Simulation summary

Q: What does CHGNet 0.3.0 (machine-learned potential) give for As1 Au1 Ca2 [Fm-3m] ((110) in-plane biaxial strain of -3%)?
A: The minimum optical phonon frequency ω_min at the Γ point (imaginary modes negative) is 17.81 cm⁻¹.

Q: What does MEAM (force field) give for Pd3Fe [Pmmn]?
A: The K0 is 171 GPa.
In the lab, Pd3Fe (atomically ordered cubic (Cu3Au type), Pm-3m) shows a bulk modulus of 188 GPa (single crystal, high-pressure single-crystal neutron diffraction).

Task: estimate the PET-OMat-S (machine-learned potential) result for Ge1 S2 Se2 Si1 [C2] (remark: doubtful: it relaxed to a cell whose proportions differ from the given one's by over 8%).
Answer: minimum optical phonon frequency ω_min at the Γ point (imaginary modes negative) 51.56 cm⁻¹

Task: estimate the RPBE result for ScTiC2 [R-3m] (+2% uniaxial strain along [0001]).
Answer: DOS within ~0.2 eV of EF 0.427 states/eV per atom and average Fermi velocity 5.612 10⁵ m/s

Task: estimate the SevenNet-l3i5 (machine-learned potential) result for Mg1 O8 Sc4 Zn1 [F-43m].
Answer: K0 141 GPa

Task: estimate the GW (G0W0 from PBE) result for Al1 N2 Sc1 [P3m1].
Answer: calculated minimum direct band gap 4.540 eV

Q: What does DFT (PBEsol) give for La1 Pb2 Ru3 [P6/mmm] (at 1.5 gigapascals)?
A: The length of lattice vector a is 5.777 Å, the unit-cell edge length c is 4.216 Å, the mass density is 11.67 g/cm3, the mean nearest-neighbor separation is 2.796 Å, the shortest Ru–neighbor distance in the first coordination shell is 2.688 Å and the longest Ru bond length in the first coordination shell is 2.889 Å.

Task: estimate the LDA+U result for Sr2Mn2O5 [Pbam] (spins alternating (100) planes).
Answer: largest single-site spin moment (m_max) 3.555 μB
Measurements on Sr2Mn2O5 (Pbam) find an ordered moment of 3.44 μB (for Mn, 20 K, neutron powder diffraction).

Q: What does DFT (PBEsol) give for Co3 Ru1 Si4 [R3] ((0001) in-plane biaxial strain of +1.5%)?
A: The DOS within ~0.2 eV of EF is 0.721 states/eV per atom, the degree of spin polarisation around EF is -20.04 % and the largest single-site spin moment (m_max) is 0.128 μB.

Task: estimate the DFT (PBE) result for Ca1 O3 Zr1 [P4mm] (remark: doubtful).
Answer: harmonic average of the effective mass of holes over crystal directions 1.690 m0

Task: estimate the HSE06 hybrid DFT result for InGaS2 [P-6m2] (at 1.5 GPa).
Answer: calculated minimum direct band gap 1.975 eV

Task: estimate the PET-OMat-S (machine-learned potential) result for Cd1 S1 Se2 Zn2 [P3m1].
Answer: formation energy -0.7 eV atom⁻¹

Q: What does DFT (PBEsol) give for CoPd [P3m1] (-0.75% uniaxial strain along [1-100])?
A: The DOS within ~0.2 eV of EF is 0.931 states/eV per atom, the degree of spin polarisation around EF is -66.62 %, the largest single-site spin moment (m_max) is 1.936 μB, the strain energy Es is 0.586 meV/atom and the tension-positive uniaxial stress is -1.959 GPa.
In the lab, unstrained CoPd (phase not stated) shows an ordered moment of 1.97 μB (for Co, neutron diffraction).

Task: estimate the r2SCAN+D3(BJ) result for Ge1 S2 Sn1 Te2 [Pm] (at 4.5 gigapascals).
Answer: V/N 23 Å³/atom

Task: estimate the DFT (PBEsol) result for O6 Si2 Sn1 [C222] (with the lattice vectors of GeSi₂O₆) (remark: doubtful).
Answer: calculated E_gap 3.4 eV

Task: estimate the DFT (PBE) result for Ba1 Hg1 [Pm-3m] ((001) in-plane biaxial strain of +1%).
Answer: calculated E_gap 0.0 eV
Measurements on unstrained Ba1 Hg1 (CsCl type, Pm-3m) find a band gap of 0 eV (a metal, no gap).